First-principles data

Task: estimate the GGA-PBEsol result for CdInNiPd (F-43m).
Answer: room-temperature resistivity 8.7 μΩ·cm

Task: estimate the GGA-PBEsol result for PtRu2 (P-62m).
Answer: room-temperature resistivity 22.8 μΩ·cm

Task: estimate the GGA-PBEsol result for AuBaGaSr (R3m).
Answer: room-temperature resistivity 60.5 μΩ·cm

As measured, IrO2 (P42/mnm) has a resistivity of 30 μΩ cm (295 K).
Task: estimate the GGA-PBEsol result for IrO2 (P42/mnm).
Answer: room-temperature resistivity 7.9 μΩ·cm

Task: estimate the r²SCAN result for HfReSi (P-62m).
Answer: room-temperature resistivity 47.1 μΩ·cm

Task: estimate the GGA-PBEsol result for CHfNb (Pmn21).
Answer: room-temperature resistivity 28.7 μΩ·cm

Task: estimate the r²SCAN result for BaCa2Mg (Fm-3m) (remark: doubtful: two programs disagree under PBEsol).
Answer: room-temperature resistivity 47.2 μΩ·cm

Task: estimate the GGA-PBEsol result for Ta3W (Cmcm) (keeping the V3W lattice).
Answer: room-temperature resistivity 5.1 μΩ·cm

Q: What does r²SCAN give for MgZnZr2 (P4mm)?
A: The room-temperature resistivity is 50.9 μΩ·cm.

Task: estimate the r²SCAN result for Li2Si (R-3m).
Answer: room-temperature resistivity 17.7 μΩ·cm

Task: estimate the r²SCAN result for Cu4Ti (I4/m).
Answer: room-temperature resistivity 19.5 μΩ·cm

Task: estimate the GGA-PBEsol result for BaCa (Cmmm) (keeping the BaSr lattice).
Answer: room-temperature resistivity 58.9 μΩ·cm